At the PBEsol level, the Ta-Rh-Ir compound TaRhIr₂ [P4/mmm, No. 123] shows a cell volume per atom of 14.5 Å³ per atom. At the SCAN level, ordered InAs₀.₅Sb₀.₅ [P4̄m2, No. 115] shows a cell volume per atom of 31.4 Å³ per atom. At the HSE06 level, the Mg-Hf-Pd compound MgHfPd₂ [Fm3̄m, No. 225] shows a cell volume per atom of 16.9 Å³ per atom. At the MACE-MPA-0 (machine-learned potential) level, ordered KSnTe₀.₅Se₂.₅ [P1, No. 1] shows a cell volume per atom of 34.7 Å³ per atom. According to SCAN, MgCuZn2 [I4/mmm] has a cell volume per atom of 14.0 Å³ per atom. At the MACE-MPA-0 (machine-learned potential) level, Ti2MoAu [Fm-3m] shows a cell volume per atom of 16.2 Å³ per atom. At the rVV10 level, the titanium tin selenide TiSn₂Se₆ [R3̄, No. 148] shows a cell volume per atom of 25.6 Å³ per atom. According to HSE06, MnPt2Ga [P4/mmm] (remark: not the ground state) has a cell volume per atom of 14.9 Å³ per atom. According to HSE06, the francium molybdenum silver iodide Fr₂MoAgI₆ [Fm3̄m, No. 225] has a cell volume per atom of 41.1 Å³ per atom. At the PET-OMat-S (machine-learned potential) level, the La-Ru-Rh compound LaRuRh [Imma, No. 74] shows a cell volume per atom of 19.1 Å³ per atom. At the PET-MAD-S 1.6 (machine-learned potential) level, the barium lanthanum tantalum oxide Ba₂LaTaO₆ [I4/m, No. 87] shows a cell volume per atom of 16.1 Å³ per atom. As measured, MoP (P-6m2) has a volume of 14.35 Å³/atom (diffraction). According to r²SCAN, the molybdenum phosphide MoP [Cmcm, No. 63] has a cell volume per atom of 14.0 Å³ per atom. At the HSE06 level, the silver antimonide AgSb₃ [P4/mmm, No. 123] (remark: doubtful: it relaxed to a cell whose proportions differ from the given one's by over 8%) shows a cell volume per atom of 24.9 Å³ per atom. At the HSEsol level, the Hf-Zr-Pb compound HfZrPb [P4/nmm, No. 129] shows a cell volume per atom of 22.8 Å³ per atom. According to HSE06, Ba2CoAgC [P4/mmm] (at 6 GPa) has a cell volume per atom of 22.6 Å³ per atom. At the r²SCAN level, CdZn3S3Te [P3m1] (at 0.5 GPa) shows a cell volume per atom of 23.0 Å³ per atom.